Computed values

When Mn₂Pb₅BiO₁₀ (I4/mmm) is calculated with PBE+U, the average volume per atom is 15 Å^3/atom.
When H₄CoO₂BrCl (Cm) (FM) is calculated with PBE, the b lattice parameter is 8.443 Å, the cell parameter along the c axis is 3.694 Å, the density ρ is 2.691 g cm⁻³, the mean NN distance is 1.386 Å and the angle between the a and c axes of the conventional cell is 113.5 degrees.
We ran PET-OMAD-S (machine-learned potential) on ScInO3 (R3c) (-1.5% biaxial strain in the (0001) plane) and found that its average volume per atom is 12 Å^3/atom.
When CdZn₂O₃ (Cm) (shear strain of +2.25% between the [100] and [010] directions) is calculated with PBE0@PBE, the computed E_g is 2.5 eV.
When W₃MoGeSi₇ (I4mm) is calculated with PBEsol, the ΔE_f is -0.4 eV/atom.
When CaF₂ (Fm-3m) (ε_[001] = +0.5%, uniaxial) is calculated with PBE, the min. optical phonon freq. at Γ (imag. as negative) is 231.8 cm^-1.
When Rb₂NiF₆ (Fm-3m) is calculated with PBEsol, the CBM effective mass is 3.78 mₑ.
Experimentally, unstrained SiO2 (C2221) has a volume of 15.08 Å³/atom (diffraction). When orthorhombic tridymite (SiO₂) (C222₁) (under biaxial strain of +3% in the (100) plane) is calculated with RPBE, the average volume per atom is 16 Å^3/atom.
When Hf₄NbN₅ (Immm) is calculated with LDA, the electronic density of states near the Fermi level (within about 0.2 eV) is 0.346 states/eV per atom.
We ran SevenNet-0+D3(BJ) (machine-learned potential) on Th₂N₂Se (I4/mmm) (remark: without LO-TO splitting) and found that its highest optical phonon frequency at Γ is 559 cm^-1.
We ran PBE+D3(BJ) on CdHgBr₂I₂ (P-4m2) (under biaxial strain of -1.5% in the (001) plane) (remark: doubtful) and found that its orientationally averaged electronic relative permittivity ε_r,∞ is 5.001.
We ran SevenNet-l3i5 (machine-learned potential) on VIr₃ (Pm-3m) and found that its bulk modulus B_0 is 319 GPa.
When an isolated sheet of WMoS₄ is calculated with Stillinger-Weber (force field) (remark: without LO-TO splitting), the highest optical phonon frequency at Γ is 498 cm^-1.
We ran PBEsol on β-Li3PO4 (Pmn21) (at 3 GPa) and found that its hole conductivity effective mass (directional harmonic mean) is 3.019 mₑ.
When 1T-PdTe₂ (+3.6% biaxial strain parallel to (0001), zero out-of-plane strain) is calculated with PBEsol, the min. optical phonon freq. at Γ (imag. as negative) is 71.69 cm^-1.
We ran PBE0@PBE on anti-Ruddlesden-Popper Ca₄Sb₂O (I4/mmm) (-3% biaxial strain parallel to (001), zero out-of-plane strain) and found that its computed E_g is 2.2 eV.
We ran PBE on Mg₁₄CuCoO₁₆ (P4/mmm) (remark: doubtful) and found that its electronic density of states near the Fermi level (within about 0.4 eV) is 0.200 states/eV per atom and its near-E_F spin polarization is -42.58 %.
We ran HSE03 on Ga₂PSb (R3m) and found that its computed E_g is 0.0 eV.
When Sc₃BN₄ (R-3m) is calculated with PBEsol, the average volume per atom is 10 Å^3/atom.
In the lab, unstrained PbSiO3 (alamosite, P2/c) shows a size of the birefringence of 0.021 (single crystal, at 589 nm). In the lab, unstrained PbSiO3 (monoclinic) shows a refractive index of 1.961 (at 589 nm, single value). When PbSiO3 (Pm-3m) (+1.6% biaxial strain in the (111) plane, other dimensions held) is calculated with PBE+D3(BJ), the orientationally averaged electronic relative permittivity ε_r,∞ is 5.931, the orientationally averaged refractive index in the long-wavelength limit is 2.435 and the optical anisotropy Δn (n_e − n_o) is 0.002.
In experiments on unstrained SrTiO3 (Pm-3m), the volume is 11.91 Å³/atom (diffraction). When cubic SrTiO₃ (Pm-3m) (under biaxial strain of +2% in the (001) plane) is calculated with PBEsol, the average volume per atom is 12 Å^3/atom.
We ran PET-OMat-S (machine-learned potential) on CoNi₅Cu₂Al₈ (Cmmm) and found that its min. optical phonon freq. at Γ (imag. as negative) is 67.58 cm^-1.
When Cd3B2Ge3C2 (P-6m2) is calculated with PBEsol, the average volume per atom is 15 Å^3/atom.
We ran LDA+U on VSnS₄ (P3m1) (under biaxial strain of -1.5% in the (0001) plane) and found that its largest on-site spin moment is 1.348 μ_B.
We ran HSE06@PBE on Pb₃S₂Se (I4/mmm) and found that its computed E_g is 0.7 eV.
We ran PBE on NaV₂S₄ (P2/m) (keeping the NaCr₂S₄ lattice) and found that its magnetic moment per atom is 0.4 μB per atom.
When Ga₄Te₂SeS (P3m1) (under biaxial strain of -2.4% in the (0001) plane) is calculated with PBE+D3(BJ), the computed smallest direct gap is 0.229 eV.
When CuCo₃PtNi₃ (P-4m2) is calculated with vdW-DF-cx, the electronic density of states near the Fermi level (within about 0.2 eV) is 1.182 states/eV per atom, the near-E_F spin polarization is -67.51 % and the largest on-site spin moment is 1.731 μ_B.
We ran r2SCAN on Y₂GeSiO₇ (Cm) and found that its computed smallest direct gap is 5.202 eV.
In experiments on NdTaO4 (P2/c), a = 5.24 Å (on the paper's own axes). When M′-type NdTaO₄ (under biaxial strain of +1% in the (010) plane) is calculated with PBEsol, the length of lattice vector a is 5.260 Å, the b lattice parameter is 5.522 Å, the cell parameter along the c axis is 5.437 Å, the density ρ is 8.247 g cm⁻³, the mean NN distance is 2.004 Å and the min. Ta–1NN distance is 1.887 Å.
We ran PBE on Sc5In2N7 (C2/m) and found that its CBM effective mass is 0.39 mₑ.
We ran PET-OMat-S (machine-learned potential) on TiTa₈AlC₆ (P-6m2) and found that its average volume per atom is 13 Å^3/atom.